| Formula | Symmetry | Functional | Modulus of rigidity [GPa] | E [GPa] | Poisson's ratio σ | Density [g cm⁻³] | Modulus of hydrostatic compression [GPa] | Universal anisotropy factor AU | observed |
|---|---|---|---|---|---|---|---|---|---|
| CuMnO2 | C2/m | r²SCAN+U | 45.5 | 122 | 0.34 | 5.40 | 112 | 2.7 | density 5.3 g/cm³ (crednerite), bulk modulus 116 GPa (monoclinic distorted delafossite, powder, synchrotron XRD in diamond anvil cell) |
| BiMnSnO6 | Pc | r²SCAN+U | 70.5 | 186 | 0.32 | 7.30 | 159 | 1.7 | - |
| ilmenite CdTiO3 | R-3 | r2SCAN meta-GGA | 56.7 | 153 | 0.35 | 5.85 | 167 | 0.95 | density 5.8 g/cm³ (ilmenite); CdTiO3 (perovskite, Pnma): shear modulus 98 GPa (isotropic aggregate value); CdTiO3 (phase not stated): bulk modulus 214 GPa |
| monoclinic CuLaSeTe | P2₁/c, #14 | r²SCAN+rVV10 | 32.0 | 81.9 | 0.28 | 6.86 | 60.8 | 0.39 | - |